PbFCl-type EuBrF by r2SCAN => formation energy from the elements -3.28 eV per atom
RbTl2UBr6 in No. 146 by r2SCAN+U => μ0M 0.084 T
CsAg2BiS3 in P21/c by r2SCAN+rVV10 => 46 component of the elastic stiffness tensor in Voigt notation -2.1 GPa
AuTaTe5 in No. 63 by HSE06 => computed bandgap 0.00 eV
ordered Hf0.25Zr0.75Mo2 in No. 160 by r2SCAN => computed bandgap 0.00 eV
MgFe5 in No. 216 by r2SCAN => unscreened free-carrier plasma energy ħω_p 4.90 eV, first (lowest) plasmon energy 13.02 eV, plasmonic FOM (−Re ε/Im ε) at 633 nm 0.09, solar absorptance αs (opaque) 36 %, luminous transmittance T_lum for a 10 nm thin film 23 %, average interband ε₂ between 800 and 2500 nm 36
VBO3 in No. 11 by r2SCAN+U => average volume per atom 9.5 Å^3/atom [lab value: VBO3 (R-3c): volume = 8.64 Å³/atom (diffraction)]
AgZnAsS3 in Cc by r2SCAN with spin–orbit coupling => valence-band spin-splitting energy 11 meV, magnitude of the conduction-band spin splitting 8 meV, CB spin-splitting coefficient α 0.13 eV Å
C10H16CoO10 in P-1 by r2SCAN+U+rVV10 => effective density of states at the valence band edge at 300 K 4.1e+20 cm⁻³, valence-band separation Ev1 − Ev2 within the VBM spin channel 0.61 eV, absolute VBM↑–VBM↓ separation 0.00 eV
GaSnON in Pca21 by r2SCAN+rVV10 => hydrostatic pressure coefficient of the energy gap -211 meV/GPa, computed band gap volume deformation potential 7.71 eV, computed rate of change of the minimum vertical gap with the natural logarithm of volume 7.71 eV, modulus of hydrostatic compression 36.5 GPa
Mg8ZnIn5 in No. 82 by r2SCAN => average Bader charge of Mg 1.39 e, average Bader charge of Zn -2.94 e, average Bader charge of In -1.63 e
LiMnF4 in No. 14 by r2SCAN+U => average QTAIM atomic volume of Li 3.0 Å^3, average QTAIM atomic volume of Mn 7.7 Å^3, average QTAIM atomic volume of F 13.7 Å^3